r2SCAN gives spinel cadmium aluminum oxide (Fd-3m) a magnetic moment of 0.00 μB/atom. PBE predicts that MnRhSi (P-62m) has a magnetic moment of 1.26 μB/atom. As measured, AsAuEu (P63/mmc) has a saturation moment per atom of 2.167 μB (in a saturating field, in the basal plane, 2 K, magnetisation isotherm). r2SCAN predicts that AsAuEu (P63/mmc) has a magnetic moment of 2.33 μB/atom. r2SCAN+U predicts that BaLaMnMoO6 (R3) has a magnetic moment of 0.00 μB/atom. r2SCAN+D4 predicts that AsBr5F3Sb (P1) has a magnetic moment of 0.00 μB/atom. r2SCAN predicts that disilver selenide (Cmce) has a magnetic moment of 0.00 μB/atom. r2SCAN gives K2AlF5·H2O (Cmcm) a magnetic moment of 0.00 μB/atom. PBE predicts that Br2HY (P63/mmc) has a magnetic moment of 0.00 μB/atom. r2SCAN gives Ni3Pb2S2 (I213) (remark: the magnetic order is undecided) a magnetic moment of 0.03 μB/atom. HSE06+D3 predicts that InSbO2 (Imma) has a magnetic moment of 0.00 μB/atom. PBE0 gives Fe2O5P (I41md) a magnetic moment of 0.00 μB/atom. r2SCAN+rVV10 predicts that F6NaNi2 (P63/mcm) has a magnetic moment of 0.56 μB/atom. r2SCAN+U gives neodymium orthoferrite (NdFeO3) (remark: 4f moments left out) a magnetic moment of 0.00 μB/atom. r2SCAN predicts that bismuth(III) chloride (P21/c) has a magnetic moment of 0.00 μB/atom. r2SCAN predicts that FeO6Pb2Sb (C2) has a magnetic moment of 0.00 μB/atom. r2SCAN+U gives K2NaNiF6 (I4/mmm) (remark: the magnetic order is undecided) a magnetic moment of 0.10 μB/atom. r2SCAN gives F6NbZr (Fm-3m) a magnetic moment of 0.00 μB/atom. r2SCAN+D4 predicts that silver bismuth sulphide (P3m1) has a magnetic moment of 0.00 μB/atom. r2SCAN predicts that Y4RuCd (F-43m) has a magnetic moment of 0.00 μB/atom. r2SCAN+U gives F6NiPd2 (P-31m) a magnetic moment of 0.22 μB/atom. PBE predicts that silver(I) metaphosphate (P212121) has a magnetic moment of 0.00 μB/atom. r2SCAN predicts that CaNiSi (Imm2) has a magnetic moment of 0.00 μB/atom. PBE gives CdNa2Sb2Zn (P21/m) a magnetic moment of 0.00 μB/atom. r2SCAN predicts that Ba3MgNbO9Ta (P3m1) has a magnetic moment of 0.00 μB/atom. r2SCANh predicts that dicopper sulfide (P43212) has a magnetic moment of 0.00 μB/atom. In the lab, Fe2VO4 (spinel, Fd-3m) shows a saturation moment per atom of 0.103 μB (4.2 K). r2SCAN predicts that Fe2VO4 (P2/m) has a magnetic moment of 1.00 μB/atom. PBE gives Al2CuNi3 (P-3m1) a magnetic moment of 0.00 μB/atom. r2SCAN+rVV10 gives Na2S4Zn3 (Ibam) a magnetic moment of 0.00 μB/atom. r2SCAN predicts that GdPt3P (P4/nmm) (remark: the magnetic order is undecided) has a magnetic moment of 0.00 μB/atom. r2SCAN gives KNa2PO4 (I-42m) a magnetic moment of 0.00 μB/atom. r2SCAN gives As2MnRa (Pmm2) a magnetic moment of 0.00 μB/atom. r2SCAN+U gives CuFe2Li6O10 (P-1) (remark: the magnetic order is undecided) a magnetic moment of 0.37 μB/atom.